Computed values

| Crystal | Space group | System | Theory | Remark | Result | observed |
|---|---|---|---|---|---|---|
| galena (lead sulfide) | #225 | neutral lead vacancy defect, sulfur-rich, 32 atoms/cell | PBEsol | - | defect formation energy 1.2 eV | - |
| alpha-SnSe | Pnma | sheet, 1 layer | SCAN | - | theoretical minimum direct band gap 1.104 eV | bulk SnSe (orthorhombic (GeS-type, Pnma)): smallest direct gap = 1.07 eV (single crystal, 20 K, photoreflectance) |
| RuO$_{2}$ (ruthenium dioxide) | #136 | antimony incorporated on the ruthenium sublattice, sublattice concentration 1/8 | PBEsol | doubtful | energy of substitution -0.7 eV | - |
| ZnSiBi2 | R3m | - | r2SCAN+SOC | - | average DOS within approximately ±0.2 eV of the Fermi level 0.212 states/eV per atom; avg. Fermi velocity v$_{F}$ 4.840 10⁵ m/s | - |
| Al3 Ru2 | #139 | neutral aluminum vacancy defect (next to 6 Al and 8 Ru), calculated in a cell of 45 atoms | r2SCAN | - | average DOS within approximately ±0.4 eV of the Fermi level 0.353 states/eV per atom | - |
| LaYNb2O8 | C2 | neutral Nb interstitial, 24-atom cell | revPBE | - | net μ$_{spin}$ per cell 1 μ_B; max. atomic spin moment m$_{s}$ 0.375 μ_B | - |
| N5 Ti4 Zr1 (110) | #139 | 6.4 Å thin film | LDA | - | electron work function 3.0 eV | - |
| Al2 Cu3 Ni3 (11-20) | #166 | 6.1 Å thin film | PBE | - | average DOS within approximately ±0.2 eV of the Fermi level 0.596 states/eV per atom | - |